DFT results

Nb1 Si6 Ta2(0 0 1) (C222, orthorhombic), 6.6 Å slab; RPBE; work function φ: 3.90 eV
titanium monoaluminide, (110) thin film, roughly 10 Å in thickness, a {100} face of the cubic parent, outermost aluminum substituted with germanium; PBE; work function φ: 3.66 eV
B20 RuGe(0 0 1) (P2$_1$3, cubic), 7.3 Å slab; rev-vdW-DF2; work function φ: 4.90 eV
LaMn2Ge2 (I4/mmm), (101) surface, 11.4 Å film; PBE; work function φ: 4.43 eV
Ge1 Pd2 Si1(1 0 0) (Pmn2$_1$, orthorhombic), 5.2 Å slab; LDA; work function φ: 4.81 eV
calcium monosilicide, (001) thin film, thickness of about 10 Å, with substitution of the outermost Ca by Sr; PBE; work function φ: 2.86 eV
Pt4GeSi (C2/m), (100) surface, 13.3 Å film; PBEsol; work function φ: 5.07 eV
Ir2 Mo1 Si2 Zr1(1 0 0) (Pmn2$_1$, orthorhombic), 5.7 Å slab; LDA; work function φ: 4.46 eV
molybdenum(IV) telluride (P2$_1$/m, monoclinic), 2D form, 2-layer; r2SCAN+rVV10; work function φ: 4.72 eV; vs expt.: MoTe2 (1T' (monoclinic), P21/m): work function 4.5 eV (film, UPS)
Au1 Cd1(11$\bar{2}$0) (P$\bar{6}$m2, hexagonal), 10.6 Å slab; PBE+D3; work function φ: 4.26 eV
ferrous selenide (P4/nmm, tetragonal), 2D form, 3-layer; PBEsol (remark: doubtful); work function φ: 4.38 eV; vs expt.: FeSe (P4/nmm): work function 5.05 eV (on the (001) face, by laser photoemission, on a cleaved crystal)
Se6 Sn2 Ti1 (R$\bar{3}$, rhombohedral), 2D form, layer number N = 1; PBE; work function φ: 5.76 eV
1T-tantalum disulphide, 2D form, 5-layer; rVV10; work function φ: 5.21 eV; vs expt.: TaS2 (P-3m1): work function 5.2 eV
Ir1 Ni1 Ru1 Si6(1 0 0) (Imm2, orthorhombic), 5.8 Å slab; PBEsol; work function φ: 4.84 eV
L10 NiCu(1 1 0), 3.4 Å slab; r2SCAN; work function φ: 4.94 eV
In1 N2 Sc1(0 1 0) (C2/m, monoclinic), 4.9 Å slab; PBEsol; work function φ: 4.14 eV